Simulation summary

crystal & symmetry & case & lab value & theory & remark & formation enthalpy [eV atom⁻¹] \\
\hline
Sc$_2$Ba$_3$O$_6$ & I4/mmm & - & - & SevenNet-l3i5 (machine-learned potential) & - & -3.04 \\
W$_3$Ta$_3$C$_5$ & Cm & - & - & r²SCAN & - & -0.29 \\
skippenite (Bi2Se2Te) & R-3m & - & formation enthalpy = -128 kJ/mol & PBE+D3(BJ) & - & -0.31 \\
Ti$_3$ZrN$_4$ & R-3m & - & - & PBE & - & -1.71 \\
AuAgCs$_2$O$_2$ & Fmmm & - & - & PBEsol & - & -0.83 \\
tetragonal WO3 & P4/ncc & - & WO3 (P21/c): formation enthalpy = -842.9 kJ/mol & r²SCAN & doubtful: it includes the strain energy of another functional's geometry & -2.31 \\
Hf$_2$Li$_6$O$_7$ & C2/c & - & - & PW91 & doubtful: it includes the strain energy of another functional's geometry & -2.65 \\
Pb4SnTeS4 & Cm & - & - & MACE-MPA-0 (machine-learned potential) & - & -0.48 \\
FeB (iron monoboride) & Pnma & - & formation enthalpy = -71.2 kJ/mol (powder, 298 K) & PBEsol & - & -0.45 \\
GeSi$_2$C$_2$Sn & Cm & - & - & optB86b-vdW & doubtful: it includes the strain energy of another functional's geometry & 0.32 \\
Pb$_2$Sr$_3$Ba$_3$SO & I-42m & - & - & PBE & - & -1.20 \\
ordered InAl$_{0.5}$Ga$_{0.5}$O$_{3}$ & R3 & - & - & PBE+D3(BJ) & - & -1.99 \\
HfSTe & P3m1 & - & - & PBE+D3(BJ) & - & -1.25 \\
LaNiGa2 & Cmmm & - & - & r²SCAN & doubtful: it includes the strain energy of another functional's geometry & -0.67 \\
Al$_2$Li$_2$SiGe$_3$O$_{12}$ & P1 & - & - & PBEsol+D3 & doubtful: it includes the strain energy of another functional's geometry & -2.34 \\
Sn3PtSe8 & C2/m & - & - & LDA & doubtful: it includes the strain energy of another functional's geometry & -0.36 \\
fluorite-type CoSi2 & Fm-3m & - & formation enthalpy = -24.6 kcal/mol (298 K) & PBE & - & -0.45 \\
MnCo & P-6m2 & - & - & PBE & doubtful: it includes the strain energy of another functional's geometry & 0.04 \\
ZrWGe2Si2 & Amm2 & - & - & PET-OMAD-S (machine-learned potential) & - & -0.30 \\
La2HfTiO7 & Imma & - & - & PBE & doubtful: it includes the strain energy of another functional's geometry & -3.38 \\
double perovskite ReBa$_2$NaO$_6$ & - & - & - & PBEsol & - & -2.35 \\
Sn$_3$CGe$_2$ & P3m1 & - & - & PBE & - & 0.48 \\
HfSnW2O10 & Pm & - & - & PBEsol & - & -2.25 \\
fluorite cadmium(II) fluoride & Fm-3m & - & formation enthalpy = -700.4 kJ/mol (298 K, fluorine bomb calorimetry) & PBEsol & doubtful: it includes the strain energy of another functional's geometry & -2.14 \\
SnGeTeSe & Pm & - & - & rev-vdW-DF2 & - & -0.24 \\
Ca$_2$PbF$_6$ & P-3m1 & - & - & PET-MAD-S 1.6+D3(BJ) (machine-learned potential) & - & -3.72 \\
Al$_3$As$_2$P & Cmc2$_1$ & - & - & SevenNet-l3i5 (machine-learned potential) & - & -0.55 \\
cubic ZnIn2S4 & Fd-3m & - & - & PBEsol+D3(BJ) & - & -0.77 \\
CrSiTe$_3$ (chromium silicon tritelluride) & R-3 & nanosheet, 1 ML & - & PBE & doubtful: it includes the strain energy of another functional's geometry & -0.18 \\
K6 Se4 Zn1 & P6$_{3}$mc & - & - & PBE & - & -1.09 \\
AuCa$_3$ & Pnma & - & - & PBE & - & -0.48 \\
SiGe$_3$O$_8$ & P-4m2 & - & - & PBEsol & - & -1.89 \\